PBEsol predicts that ordered Cd0.5Hg0.25Zn0.25Te (space group #38) (remark: without LO-TO splitting) has a highest Γ-point phonon frequency of 164 1/cm. HSE06 gives Pd3In (space group Pm-3m) (+1.6% uniaxial strain along [110], other dimensions held) (remark: without LO-TO splitting) a highest Γ-point phonon frequency of 187 1/cm. MACE-MPA-0 (machine-learned potential) gives C54 TiSi2 (uniaxially strained by +2.4% along [100]) (remark: without LO-TO splitting) a highest Γ-point phonon frequency of 357 1/cm. r2SCAN predicts that ZnAl2SnN4 (space group I-4) (remark: without LO-TO splitting) has a highest Γ-point phonon frequency of 714 1/cm. When BiSBr (Pnma) is measured, the highest zone-centre phonon is 286.7 cm⁻¹ (Raman spectroscopy). rev-vdW-DF2 predicts that BiSBr (space group #186) (remark: without LO-TO splitting) has a highest Γ-point phonon frequency of 255 1/cm. LDA predicts that the Rh-Ru-Al compound RhRuAl2 (space group #225) (remark: without LO-TO splitting) has a highest Γ-point phonon frequency of 350 1/cm. PET-OMat-S (machine-learned potential) predicts that NaPS2 (space group #15) (remark: without LO-TO splitting) has a highest Γ-point phonon frequency of 464 1/cm. PET-OMat-S (machine-learned potential) predicts that Ga7N2P2As3 (space group #160) (under biaxial strain of -0.75% in the (0001) plane) (remark: without LO-TO splitting) has a highest Γ-point phonon frequency of 556 1/cm. r2SCAN gives SrH2PbO2BrCl (space group #8) (uniaxially strained by +3% along [100]) (remark: without LO-TO splitting) a highest Γ-point phonon frequency of 3759 1/cm. SevenNet-l3i5 (machine-learned potential) predicts that Ti6O (space group P-31m) (+2% biaxial strain in the (11-20) plane, other dimensions held) (remark: without LO-TO splitting) has a highest Γ-point phonon frequency of 412 1/cm. optB88-vdW predicts that the Sr-Au-Al compound SrAu2Al (space group #166) (remark: without LO-TO splitting) has a highest Γ-point phonon frequency of 255 1/cm. r2SCAN+D3(BJ) predicts that vanadium zirconium platinum sulfide (VZrPtS6) (space group #156) (in the HfZrPtS6 lattice) (remark: doubtful: the result may have an error that comes from the set-up or the analysis; without LO-TO splitting) has a highest Γ-point phonon frequency of 368 1/cm. HSE06 gives L12 Cu3Fe (remark: not the ground state; without LO-TO splitting) a highest Γ-point phonon frequency of 237 1/cm. r2SCAN gives L21 AlRh2Hf (remark: without LO-TO splitting) a highest Γ-point phonon frequency of 267 1/cm. MACE-MPA-0 (machine-learned potential) gives the Mg-La-Y compound MgLa2Y (space group #99) (under biaxial strain of -0.8% in the (001) plane) (remark: without LO-TO splitting) a highest Γ-point phonon frequency of 195 1/cm. MACE-MPA-0 (machine-learned potential) gives calcium aluminum bismuth oxide (Ca2AlBiO6) (space group #146) (remark: without LO-TO splitting) a highest Γ-point phonon frequency of 580 1/cm. PBEsol+U gives zirconium titanium oxide (Zr3TiO) (space group #221) (remark: without LO-TO splitting) a highest Γ-point phonon frequency of 511 1/cm. HSE06 predicts that magnesium copper phosphide (Mg2Cu3P) (space group #166) (remark: without LO-TO splitting) has a highest Γ-point phonon frequency of 322 1/cm. MACE-MPA-0 (machine-learned potential) predicts that BaOsRuO6 (space group P312) (remark: without LO-TO splitting) has a highest Γ-point phonon frequency of 594 1/cm. r2SCAN predicts that hafnium selenide (HfSe) (space group #109) (in the HfS lattice) (remark: without LO-TO splitting) has a highest Γ-point phonon frequency of 274 1/cm. r2SCAN gives Zn6S2TeSe3 (space group #1) (uniaxially strained by +0.75% along [001]) (remark: without LO-TO splitting) a highest Γ-point phonon frequency of 307 1/cm. PBEsol gives the Hg-Cu compound HgCu4 (space group #87) (+2% [110] uniaxial strain, lateral dimensions fixed) (remark: without LO-TO splitting) a highest Γ-point phonon frequency of 194 1/cm. r2SCAN predicts that ordered Cd0.5Zn0.5GeBi2 (space group #82) (under biaxial strain of -4.5% in the (001) plane) (remark: without LO-TO splitting) has a highest Γ-point phonon frequency of 193 1/cm. MACE-MPA-0 (machine-learned potential) gives the Fe-Pt-Mn compound Fe3PtMn2 (space group #65) (in the Fe3PtPd2 lattice) (remark: without LO-TO splitting) a highest Γ-point phonon frequency of 209 1/cm. r2SCAN predicts that WCu2 (space group P6/mmm) (on the lattice of TiCu2) (remark: without LO-TO splitting) has a highest Γ-point phonon frequency of 256 1/cm. PBEsol predicts that Ti6Zn2C (space group P4/mmm) (remark: without LO-TO splitting) has a highest Γ-point phonon frequency of 740 1/cm. SevenNet-0 (machine-learned potential) predicts that sodium lead chloride (NaPbCl3) (space group #6) (remark: without LO-TO splitting) has a highest Γ-point phonon frequency of 204 1/cm. r2SCAN+D3(BJ)-ATM gives rubidium tantalum fluoride (RbTaF6) (space group #225) (remark: without LO-TO splitting) a highest Γ-point phonon frequency of 695 1/cm. PBEsol predicts that sodium calcium hafnium telluride (Na2CaHfTe4) (space group #10) ((001) in-plane biaxial strain of -2.4%, no out-of-plane cell relaxation) (remark: without LO-TO splitting) has a highest Γ-point phonon frequency of 222 1/cm. rVV10 predicts that ordered Ti0.5Zr0.5SSe (space group #164) (at p = 6 GPa) (remark: without LO-TO splitting) has a highest Γ-point phonon frequency of 358 1/cm. PBEsol gives copper germanide (Cu5Ge) (space group #12) (remark: without LO-TO splitting) a highest Γ-point phonon frequency of 238 1/cm. PBEsol predicts that CuZnP2O7 (space group #1) (remark: without LO-TO splitting) has a highest Γ-point phonon frequency of 1116 1/cm.